Computed values

Crystal & Symmetry & Case & Theory & Remark & Result & experiment \\
\hline
indium arsenate (InAsO$_{4}$) & #63 & - & RS-DDH & - & calculated widest gap near the Fermi level 4.605 eV; calculated gap between filled and empty levels 4.605 eV & - \\
YScN$_{2}$ & #166 & neutral yttrium vacancy (V$_\text{Y}$), supercell size: 28 atoms, reference: pure elements & r2SCAN+rVV10 & - & formation energy 9.23 eV & - \\
BaSr$_{3}$O$_{3}$ & #160 & - & DFT (r2SCAN) & - & transverse speed of sound in a polycrystal 1.746 km/s; elastic Debye temperature 193.4 K & - \\
(010)-oriented Pb$_{4}$SnSe$_{4}$Te surface & #8 & 4.3-Å-thick slab & hybrid DFT (HSE06) & - & calculated smallest direct gap 1.860 eV & bulk Pb4SnSe4Te (alloy, Fm-3m): band gap = 0.14 eV (300 K, handbook value) \\
Ca2Pt2In & C2/c & (100) surface, 4.8 Å film & r2SCAN+SOC & doubtful: it includes the strain energy of another functional's geometry & surface energy 1.05 J/m2 & - \\
BaZnGa & Pnma & - & rev-vdW-DF2 & - & density of states within about 0.4 eV of the Fermi level 0.658 states/eV per atom & - \\
Ba2Bi & I4/mmm & As substituting for Bi, 1 in 10 & r2SCAN+SOC & - & density of states within about 0.4 eV of the Fermi level 0.519 states/eV per atom & - \\
Cu$_{2}$RhSe$_{4}$ & #10 & phosphorus replacing selenium (P$_\text{Se}$) (next to 2 Cu and 2 Rh), site fraction 1/16 & DFT (r2SCAN) & - & lattice constant a 5.960 Å; lattice constant b 3.866 Å; lattice constant c 6.204 Å; mean distance from the doped site to its 4 nearest neighbours 2.352 Å; change in volume per atom -1.511 % & - \\
In$_{2}$GaP$_{2}$As & #164 & selenium replacing arsenic (Se$_\text{As}$), site fraction 1/4 & PET-OMat-S (machine-learned potential) & - & substitution energy -0.93 eV & - \\
Rh$_{5}$Sn$_{3}$ & #65 & antimony replacing tin (Sb$_\text{Sn}$) (8-fold site), site fraction 1/12 & MS-B86bl & doubtful: it includes the strain energy of another functional's geometry & substitution energy 0.12 eV & - \\
Hf$_{6}$C & #162 & boron replacing carbon (B$_\text{C}$), site fraction 1/4 & DFT-PBEsol & - & density of states within about 0.4 eV of the Fermi level 0.887 states/eV per atom & - \\
Sn$_{5}$S$_{9}$Se & #156 & indium replacing tin (In$_\text{Sn}$) (site 5 of 5), site fraction 1/15 & HSE06+D3(BJ) & doubtful: the run may have ended in a false, metastable or unconverged electronic or spin state & calculated widest gap near the Fermi level 1.563 eV; calculated gap between filled and empty levels 0.000 eV & - \\